Q: What does HSE06 give for AuCs2Sn (P-4m2, No. 115)?
A: The calculated min. direct gap is 1.46 eV.

Task: estimate the r²SCAN result for Al3CoZr2 (R-3m, No. 166).
Answer: shear modulus 96 GPa and Young's modulus 229 GPa

Q: What does r²SCAN give for HgSnTe4Tl2 (I-42m, No. 121)?
A: The formation energy is -0.30 eV atom⁻¹.

Task: estimate the r²SCAN+D4 result for PNH4 (P41).
Answer: theoretical density 1.16 g/cm^3 and signed distance to the hull of all other phases (positive above) 39 meV per atom

Q: What does r²SCAN give for AsFe3H (R-3m, No. 166)?
A: The total magnetic moment per atom is 0.06 μB per atom.

Task: estimate the r²SCAN+D4 result for Cl2H2N2O6 (P-1, No. 2).
Answer: total magnetic moment per atom 0.00 μB per atom

Q: What does r²SCANh give for AlFO (Pmn21, No. 31)?
A: The total magnetic moment per atom is 0.00 μB per atom.

Q: What does r²SCAN give for MoRu2Zn (Fm-3m)?
A: The calculated E_gap is 0.00 eV.

Task: estimate the r²SCAN result for Cd4LaSr3 (Im-3m, No. 229).
Answer: total magnetic moment per atom 0.00 μB per atom

Q: What does r²SCAN give for CrV2O4 (I41md)?
A: The highest magnetic moment on any atom is 2.30 Bohr magnetons and the magnetisation μ_0M is 0.00 T.

Q: What does r²SCAN give for wurtzite-derived GeMnN2?
A: The calculated min. direct gap is 2.00 eV.

Q: What does r²SCAN give for O6Pb2ReTc (Fm-3m, No. 225)?
A: The total magnetic moment per atom is 0.00 μB per atom.

Q: What does PBE give for BaPt (Pm-3m, No. 221)?
A: The volume per atom is 28.5 A^3/atom.
As measured, BaPt (P63/mmc) has a volume of 30.01 Å³/atom (293 K, diffraction).

Q: What does PBEsol+DMFT at 600 K with no U on the anions, paramagnetic give for CrGeMnO6 (P42nm, No. 102) (double counting: following, kelvin: 600)?
A: The band gap of the paramagnetic state from DMFT is 0.0 eV, the largest persistent on-site moment along one axis in the paramagnetic DMFT solution is 2.8 Bohr magnetons and the largest single-axis instantaneous local moment from dynamical mean-field theory is 3.02 Bohr magnetons.

Task: estimate the r²SCAN+rVV10 result for (C4H4N2)(C2Br4) (P-1, No. 2).
Answer: theoretical density 2.76 g/cm^3, signed distance to the hull of all other phases (positive above) 387 meV per atom and E_coh 4.29 eV atom⁻¹

Task: estimate the a learned potential result for BC2Sc (Amm2, No. 38).
Answer: ΔE (lowest other structure found in a search minus this crystal, both relaxed by MLIP only) -368 meV per atom

Q: What does r²SCAN give for BaRh2B2 (I4/mmm)?
A: The theoretical density is 6.93 g/cm^3, the E_coh is 5.64 eV atom⁻¹ and the electronic density of states at the Fermi level N(E_F) is 0.22 per eV per atom.

Q: What does r²SCAN+rVV10 give for high-temperature monoclinic CrI3?
A: The theoretical density is 5.24 g/cm^3, the signed distance to the hull of all other phases (positive above) is -199 meV per atom and the E_coh is 2.67 eV atom⁻¹.
As measured, CrI3 (phase not stated) has a density of 5.32 g/cm³ (298 K) and a cohesive energy of 2.39 eV per atom (heats of formation).

Task: estimate the r²SCAN result for FeO4Ru (I41md, No. 109).
Answer: total magnetic moment per atom 0.00 μB per atom

Task: estimate the PBEsol+U+V result for T-phase BiFeO3 (element: Fe).
Answer: average U value from linear response theory 6.15 eV, linear-response inter-site V averaged over the ligands 1.14 eV and fraction of d character at the top of the valence band in PBEsol+U+V 11 %

Task: estimate the r²SCAN result for K3NbAs2 (Ibam).
Answer: volume per atom 31.7 A^3/atom

Q: What does r²SCAN+U give for Mn3O5 (C2/c, No. 15)?
A: The formation energy is -1.91 eV atom⁻¹.

Q: What does r²SCAN give for F2Pb (P-62c, No. 190)?
A: The formation energy is -2.55 eV atom⁻¹.
Experimentally, F2Pb (phase not stated) has a formation enthalpy of -158.5 kcal/mol (single crystal, 298 K).

Task: estimate the PBEsol+DMFT at 600 K result for Mn2O4Sr (Ama2, No. 40) (double counting: following, kelvin: 600).
Answer: spectral weight on magnetic ions normalised to the total at the poorer edge of the DMFT energy gap, assigned 0 if there is no gap or a broad band sets it 64 %

Q: What does r²SCAN+U give for CsF6Mn2 (Pmmm, No. 47)?
A: The formation energy is -2.87 eV atom⁻¹.

Task: estimate the r²SCAN+U result for Li5Mn3O8 (P1) (remark: the magnetic order is undecided).
Answer: total magnetic moment per atom 0.62 μB per atom

Task: estimate the r²SCAN result for As3NaZn4 (P-3m1, No. 164).
Answer: shear modulus 29 GPa and Young's modulus 74 GPa

Task: estimate the r²SCANh result for TlBa2TaO6 (Fm-3m).
Answer: calculated E_gap 3.83 eV

Task: estimate the an optimally tuned hybrid with spin-orbit coupling result for Cl2IMoN (P-1, No. 2).
Answer: calculated E_gap 1.91 eV

Task: estimate the r²SCAN result for Co3NiY2 (R-3m, No. 166).
Answer: theoretical density 7.38 g/cm^3, signed distance to the hull of all other phases (positive above) 33 meV per atom, E_coh 4.69 eV atom⁻¹ and electronic density of states at the Fermi level N(E_F) 0.30 per eV per atom

Task: estimate the a learned potential, on a structure that the potential relaxed and DFT didn't result for GeNaO4Rh (P-6, No. 174).
Answer: V_MLIP (MLIP-relaxed geometry, not DFT-relaxed) 9.91 A^3/atom, MLIP formation energy (MLIP-relaxed structure, no DFT relaxation) -1.631 eV atom⁻¹ and ΔE_MLIP vs. competing phases (MLIP-relaxed, not DFT-relaxed) 24 meV per atom

Q: What does r²SCAN give for F6GdY (Pmc21, No. 26)?
A: The calculated E_gap is 6.34 eV.